Q: What does PET-MAD-S 1.6+D3(BJ) (machine-learned potential) give for ZnS (space group P6_3mc, #186) (+0.8% biaxial strain in the (0001) plane)?
A: The energy relative to the unstrained structure is 1.200 meV per atom and the direction-averaged in-plane stress σ_ip (positive for tension) is 1.236 GPa.

Task: estimate the HSE06@PBE result for Cd4SbB3O10 (space group Cm) (-3% biaxial strain in the (010) plane).
Answer: computed smallest direct gap 4.056 eV

Task: estimate the MACE-MPA-0 (machine-learned potential) result for SrAg2ZrSn2 (space group R3m).
Answer: elastic stiffness constant C44 21.06 GPa

Q: What does PET-OMat-S (machine-learned potential) give for Cd2Ta3Sc3 (space group P-4m2, #115) (+2% biaxial strain in the (100) plane)?
A: The V/N is 20.5 Å³/atom.

Q: What does HSE06@PBE give for ZrGeO4 (space group I-4m2, #119) (at 2 GPa)?
A: The computed smallest direct gap is 5.204 eV.

Q: What does Tersoff (force field) give for SiGe (space group Pm, #6) (remark: without LO-TO splitting)?
A: The highest Γ-point phonon frequency is 503 1/cm.
Experiment gives Si0.5Ge0.5 (diamond-type random alloy, Fd-3m) a highest zone-centre phonon of 490 cm⁻¹ (film, 300 K, Raman scattering).

Q: What does PBEsol give for CrB-type VB (space group Cmcm, #63)?
A: The computed bandgap is 0.00 eV.
As measured, it has a band gap of 0 eV (metallic, no gap).

Task: estimate the LAK result for cubic TiSrO3.
Answer: ν_H 0.241, v_L (polycrystal) 8.120 km/s, speed of sound (shear waves, polycrystal) 4.741 km/s and elastic-constant Debye temperature T_D 679.0 K
In experiments on it, the Poisson's ratio is 0.24, the longitudinal speed of sound is 8.03 km/s (perovskite structure, polycrystal), the transverse speed of sound is 4.778 km/s (perovskite, cubic, 298 K, Hill average of single-crystal constants, ultrasonic pulse) and the Debye temperature is 433 K (oxygen-deficient, n-type).

Task: estimate the PBE result for rocksalt SrS (space group Fm-3m, #225) (+1.2% biaxial strain in the (110) plane).
Answer: energy relative to the unstrained structure 2.283 meV per atom and direction-averaged in-plane stress σ_ip (positive for tension) 1.156 GPa

Q: What does SCAN give for ScYTi2O6 (space group P3m1, #156)?
A: The electronic DOS in a window of about ±0.2 eV centered on the Fermi energy is 0.359 states/eV per atom, the spin polarization near the Fermi level is 99.99 % and the largest local magnetic moment (spin contribution) is 0.956 μB.

Q: What does MACE-MPA-0 (machine-learned potential) give for AlInCo4Mn2 (space group R-3m, #166)?
A: The G_VRH is 81.30 GPa, the Young's modulus (Voigt–Reuss–Hill average) is 208.0 GPa, the elastic stiffness constant C11 is 300.0 GPa, the elastic stiffness constant C12 is 97.04 GPa, the elastic stiffness constant C13 is 76.52 GPa and the elastic stiffness constant C33 is 313.0 GPa.

Q: What does PBE give for ZrSiSe4 (space group Cmmm, #65)?
A: The electronic DOS in a window of about ±0.2 eV centered on the Fermi energy is 0.178 states/eV per atom.

Q: What does PBEsol give for a two-dimensional crystal of InScSe3?
A: The workfunction is 6.13 eV.

Task: estimate the PBEsol result for Sn2AuCu2Ag (space group I4mm, #107).
Answer: V/N 17.8 Å³/atom

Task: estimate the PBE+D3 result for GaBAsSb (space group R3m).
Answer: lowest Γ-point phonon frequency excluding acoustic modes (imaginary reported as negative) 79.94 1/cm

Q: What does PBE give for Nb2Li16N8O (space group R-3, #148)?
A: The V/N is 9.7 Å³/atom.